Computed values

K2TaVN4 [C2221], no spin | r2SCAN+rVV10 | theoretical band gap 1.6 eV
Er5Si3 [P63/mcm] | r2SCAN meta-GGA | energy of formation -0.8 eV/atom
SrAgSb [P63/mmc] | HSE06 hybrid DFT | theoretical band gap 0.4 eV
Ca2Fe3O8 [R-3m] | a learned potential, which relaxed it where DFT didn't | volume, as a learned potential alone relaxes it 11.37 Å³ per atom | formation energy, as a learned potential alone relaxes it -1.963 eV per atom | energy above rivals, as a learned potential alone relaxes it 108 meV per atom
ordered Hg0.8Cd0.2O [P1] | HSE06+D3 | volume 16 Å³/atom
Li3NiCo4O8 [R-3m] | r2SCAN meta-GGA | density 5.47 g/cm³ | energy above competing phases 44 meV/atom | cohesive energy 4.75 eV/atom
MoOsIr [P2/m] | r2SCAN meta-GGA | shear modulus 215 GPa | Young's modulus 537 GPa
Cs2Fe2O3Se [P63mc] | r2SCAN meta-GGA | density 4.41 g/cm³ | cohesive energy 4.31 eV/atom
In2HfCl6 [P21/c] | HSE06 hybrid DFT | theoretical least direct gap 3.91 eV
La3Bi5Se12 [Cm] | HSE06 hybrid DFT | theoretical band gap 1.7 eV
MoBe22 [Fd-3m], compare: mixture | RPBE | volume in RPBE 8.60 Å³ per atom | formation energy in RPBE -0.049 eV per atom
K5ZnAs2Br [P3m1] | HSE06 hybrid DFT | theoretical least direct gap 1.53 eV
Li2FeGaO4 [Pmn21] | r2SCAN meta-GGA | volume 11 Å³/atom
As8S14 [P-1] | r2SCAN+D4 | density 2.93 g/cm³ | energy above competing phases 113 meV/atom
Li5AlGe2 [P-6m2] | DFT (PBE) | density 2.50 g/cm³ | energy above competing phases 73 meV/atom | cohesive energy 2.62 eV/atom | states at Fermi level 0.31 per eV per atom
Mg4Fe7Ge6 [Im-3m] | DFT (PBE) | volume 15 Å³/atom
NaLuS2 [P-3m1] | r2SCAN meta-GGA | volume 22 Å³/atom; vs measured: NaLuS2 (R-3m): volume 21.69 Å³/atom (300 K, diffraction)
CeFeSi-type GdTiGe | r2SCAN meta-GGA | density 7.16 g/cm³ | energy above competing phases 6 meV/atom | cohesive energy 4.99 eV/atom | states at Fermi level 0.34 per eV per atom
LiTl9Mn3F24 [P4/mmm] | r2SCAN+U | volume 16 Å³/atom
Li2CaMnF6 [R3] | DFT (PBE) | volume 13 Å³/atom
SmFeAl [Amm2] | r2SCAN meta-GGA (remark: 4f moments left out) | largest atomic moment 2.81 μB | magnetisation 0.00 T | size of the spin polarisation at Fermi level 0.0 % | lead of parallel spins over the best other order -65 meV per magnetic atom
TlMg2Br6 [P-1] | r2SCAN+rVV10 | net moment 0.0 μB/atom
Na2FeIO6 [P21/c] | HSE06 hybrid DFT | energy of formation -1.1 eV/atom
MnV4N5 [C2] | r2SCAN meta-GGA | net moment 0.2 μB/atom